CaMgCl₄ in C2/m / PBE+D3(BJ) / bulk modulus: 19 GPa
wurtzite MgS in P63mc / PET-OMAD-S (machine-learned potential) / bulk modulus: 55 GPa; vs experimental value: MgS (Fm-3m): bulk modulus 78.9 GPa (powder, high-pressure equation of state)
half-Heusler TiPdSn / optB88-vdW / bulk modulus: 114 GPa
CaSnZr2O6 in Pmm2 / MACE-MPA-0 (machine-learned potential) (remark: doubtful: it relaxed to a cell whose proportions differ from the given one's by over 8%) / bulk modulus: 80 GPa
SnZnS₂ in Cm / MACE-MPA-0+D3(BJ) (machine-learned potential) (remark: doubtful: it relaxed to a cell whose proportions differ from the given one's by over 8%) / bulk modulus: 45 GPa
α-BeCl₂ in Ibam / LDA / bulk modulus: 15 GPa
NiAg in R-3m / SevenNet-0 (machine-learned potential) / bulk modulus: 135 GPa
TlI in Fm-3m / optB88-vdW / bulk modulus: 17 GPa; vs experimental value: TlI (Cmcm): bulk modulus 17.1 GPa
FeZnO₂ in P-6m2 / vdW-DF-cx (remark: not the ground state) / bulk modulus: 162 GPa
In₂GaP₂Bi in P3m1 / PET-MAD-S 1.6 (machine-learned potential) / bulk modulus: 56 GPa
WCoNi₂Si₈ in P4mm / PET-OMat-S (machine-learned potential) / bulk modulus: 165 GPa
TiMnS4 in P21/c / MACE-MPA-0 (machine-learned potential) / bulk modulus: 33 GPa